Computed values

r²SCAN gives tetragonal Ta5W (P4/mmm, #123) an a of 3.271 Å, a unit-cell edge length c of 9.889 Å, a crystal density of 17.08 g/cm³ and an average nearest-neighbor distance of 2.820 Å. r²SCAN+D3(BJ) gives rhombohedral Hf3S5Se (R3, #146) an a of 6.320 Å, a unit-cell edge length c of 17.87 Å, a crystal density of 6.244 g/cm³ and an average nearest-neighbor distance of 2.552 Å. r²SCAN gives WSi3C4 (Amm2) (-4.5% biaxial strain in the (001) plane) an a of 2.931 Å, a lattice constant b of 6.062 Å, a unit-cell edge length c of 9.482 Å, a crystal density of 6.232 g/cm³, an average nearest-neighbor distance of 1.865 Å and a shortest Si–neighbor distance in the first coordination shell of 1.829 Å. r²SCAN predicts that tetragonal TiPd4 (I4/m, #87) has an a of 6.227 Å, a unit-cell edge length c of 3.845 Å, a crystal density of 10.55 g/cm³, an average nearest-neighbor distance of 2.737 Å and a mean interatomic distance between titanium and its 12 nearest neighbouring atoms of 2.758 Å. r²SCAN gives orthorhombic RuIr5 (Cmmm, #65) (+1% (001) biaxial strain) an a of 3.871 Å, a lattice constant b of 11.62 Å, a unit-cell edge length c of 3.803 Å, a crystal density of 20.63 g/cm³, an average nearest-neighbor distance of 2.701 Å and a shortest Ru–neighbor distance in the first coordination shell of 2.708 Å. Experimentally, IrAsTe (pyrite type, Pa-3) has a density of 11.19 g/cm³ (298 K, X-ray density). r²SCAN gives orthorhombic IrAsTe (Pca2_1, #29) an a of 6.204 Å, a lattice constant b of 6.215 Å, a unit-cell edge length c of 6.205 Å, a crystal density of 10.96 g/cm³ and an average nearest-neighbor distance of 2.538 Å. r²SCAN predicts that monoclinic SrIrCd2 (Cm, #8) has an a of 8.123 Å, a lattice constant b of 4.697 Å, a unit-cell edge length c of 6.016 Å, a crystal density of 8.174 g/cm³, an average nearest-neighbor distance of 2.839 Å and a mean interatomic distance between cadmium and its 6 nearest neighbouring atoms of 2.851 Å. r²SCAN predicts that cubic ordered Mg0.75Zn0.25O (P-43m, #215) (P = 8 GPa) has an a of 4.475 Å, a crystal density of 3.748 g/cm³, an average nearest-neighbor distance of 1.934 Å, a shortest Mg–neighbor distance in the first coordination shell of 1.931 Å, a longest Mg–X distance (X = first-shell neighbor) of 1.931 Å and a ΔV/V_0 of -5.198 %. Experiment gives BiInO3 (Pna21) a = 5.955, b = 5.602, c = 8.386 Å (diffraction, on the paper's own axes). r²SCAN predicts that perovskite BiInO3 (Pna2_1, #33) (+2.4% (001) biaxial strain) has an a of 6.108 Å, a lattice constant b of 5.760 Å, a unit-cell edge length c of 8.189 Å, a crystal density of 8.573 g/cm³, an average nearest-neighbor distance of 2.172 Å and a shortest In–neighbor distance in the first coordination shell of 2.130 Å. HSE predicts that NaICl2 (C2/c) (+1% biaxial strain in the (001) plane) has an a of 15.28 Å, a lattice constant b of 4.352 Å, a unit-cell edge length c of 8.140 Å, a crystal density of 2.821 g/cm³, an average nearest-neighbor distance of 2.618 Å and a shortest Na–neighbor distance in the first coordination shell of 2.794 Å. r²SCAN gives rhombohedral BaMgPdCd (R3m, #160) an a of 4.778 Å, a unit-cell edge length c of 17.29 Å, a crystal density of 5.544 g/cm³ and an average nearest-neighbor distance of 2.907 Å. In experiments on unstrained RuO2 (tetragonal, P42/mnm), a = 4.51, c = 3.11 Å and the density is 6970 kg/m³, or 6.97 g/cm³ (298 K). r²SCAN predicts that rutile RuO2 (-2.25% (001) biaxial strain) has an a of 4.380 Å, a unit-cell edge length c of 3.157 Å, a crystal density of 7.299 g/cm³, an average nearest-neighbor distance of 1.905 Å, a shortest Ru–neighbor distance in the first coordination shell of 1.905 Å and a longest Ru–X distance (X = first-shell neighbor) of 1.978 Å. r²SCAN predicts that trigonal CaScCu2Pb2 (P-3m1, #164) has an a of 4.503 Å, a unit-cell edge length c of 7.595 Å, a crystal density of 7.801 g/cm³, an average nearest-neighbor distance of 2.808 Å, a shortest Ca–neighbor distance in the first coordination shell of 3.284 Å and a longest Ca–X distance (X = first-shell neighbor) of 3.797 Å. r²SCAN gives rhombohedral MgHg4S3Te2 (R3m, #160) an a of 4.353 Å, a unit-cell edge length c of 53.52 Å, a crystal density of 6.681 g/cm³ and an average nearest-neighbor distance of 2.625 Å. In the lab, Ni3Fe (Pm-3m) shows a = 3.545 Å (295 K). r²SCAN predicts that L12 Ni3Fe (Pm-3m) has an a of 3.514 Å, a crystal density of 8.876 g/cm³, an average nearest-neighbor distance of 2.485 Å, a shortest Fe–neighbor distance in the first coordination shell of 2.485 Å and a longest Fe–X distance (X = first-shell neighbor) of 2.485 Å. r²SCAN gives rhombohedral SrGaB2O6 (R-3, #148) (+1% (0001) biaxial strain) an a of 4.905 Å, a unit-cell edge length c of 16.40 Å, a crystal density of 4.008 g/cm³, an average nearest-neighbor distance of 1.548 Å, a shortest Ga–neighbor distance in the first coordination shell of 1.979 Å and a longest Ga–X distance (X = first-shell neighbor) of 1.979 Å. r²SCAN gives HfPdAgAl (F-43m) an a of 6.466 Å, a crystal density of 10.31 g/cm³, an average nearest-neighbor distance of 2.800 Å, a shortest Hf–neighbor distance in the first coordination shell of 2.800 Å and a longest Hf–X distance (X = first-shell neighbor) of 2.800 Å. GGA-PBEsol gives V2Fe3Al (P4/mmm) an a of 2.833 Å, a unit-cell edge length c of 8.479 Å, a crystal density of 7.231 g/cm³, an average nearest-neighbor distance of 2.427 Å and a mean interatomic distance between iron and its 14 nearest neighbouring atoms of 2.615 Å. r²SCAN predicts that orthorhombic Al2TaNbO8 (Immm, #71) has an a of 5.974 Å, a lattice constant b of 6.380 Å, a unit-cell edge length c of 6.497 Å, a crystal density of 6.113 g/cm³ and an average nearest-neighbor distance of 1.939 Å. GGA-PBEsol gives NaScO2 (R-3m) (at 12 GPa) an a of 3.298 Å, a unit-cell edge length c of 18.05 Å, a crystal density of 2.928 g/cm³, an average nearest-neighbor distance of 1.921 Å and an avg. NN distance at the Na site (6 neighbors) of 2.249 Å. r²SCAN predicts that monoclinic Cs2SrPb2Se4 (C2/m, #12) (-1.5% (001) biaxial strain) has an a of 18.80 Å, a lattice constant b of 4.292 Å, a unit-cell edge length c of 9.153 Å, a crystal density of 5.492 g/cm³, an average nearest-neighbor distance of 2.986 Å and a shortest Cs–neighbor distance in the first coordination shell of 3.581 Å. HSE gives Rb2Pt3Se4 (Fmmm) an a of 6.633 Å, a lattice constant b of 11.32 Å, a unit-cell edge length c of 13.68 Å, a crystal density of 6.930 g/cm³ and an average nearest-neighbor distance of 2.757 Å. r²SCAN+D3(BJ) predicts that monoclinic PdNb2S4Se2 (C2/m, #12) (+1% [010] uniaxial strain) has an a of 12.11 Å, a lattice constant b of 3.334 Å, a unit-cell edge length c of 9.939 Å, a crystal density of 5.270 g/cm³, an average nearest-neighbor distance of 2.426 Å and a shortest Nb–neighbor distance in the first coordination shell of 2.481 Å. r²SCAN gives tetragonal NbCo3Al2 (P4/mmm, #123) (P = 5 GPa) an a of 2.761 Å, a unit-cell edge length c of 9.329 Å, a crystal density of 7.558 g/cm³, an average nearest-neighbor distance of 2.456 Å, a shortest Nb–neighbor distance in the first coordination shell of 2.659 Å and a longest Nb–X distance (X = first-shell neighbor) of 2.761 Å.